DFT results

We ran r²SCAN+rVV10 on mercuric iodate (P21) and found that its E_form is -0.40 eV atom⁻¹. We ran r²SCAN+rVV10 on Po2Te3 (R-3m) and found that its E_form is 0.02 eV atom⁻¹. When HfAl3 (I4/mmm) is measured, the formation enthalpy is -148 kJ/mol (give or take 0.021, at 300 K, by direct drop calorimetry). When D023 hafnium trialuminide is calculated with r²SCAN, the E_form is -0.44 eV atom⁻¹. When Mn2CoN3 (P-3m1) is calculated with r²SCAN, the E_form is -0.30 eV atom⁻¹. When TiZnCu2Se4 (I-42m) is calculated with r²SCAN, the E_form is -0.71 eV atom⁻¹. When Mg3HgTe4 (I-42m) is calculated with r²SCAN+rVV10, the E_form is -0.80 eV atom⁻¹. We ran HSE06 on ZnSi7P2 (R3m) and found that its E_form is -0.07 eV atom⁻¹. When Ta2Dy2Pb3BaO12 (P21) is calculated with r²SCAN, the E_form is -2.83 eV atom⁻¹. When AgCuP4 (Pc) is calculated with r²SCAN, the E_form is -0.08 eV atom⁻¹. When SnHgCuAgTe4 (I-4) is calculated with r²SCAN+rVV10, the E_form is -0.15 eV atom⁻¹. We ran PBEsol on BeIr3MoSi2 (Pnma) and found that its E_form is -0.55 eV atom⁻¹. We ran r²SCAN+rVV10 on KHf2SbS6 (P-31m) and found that its E_form is -1.43 eV atom⁻¹.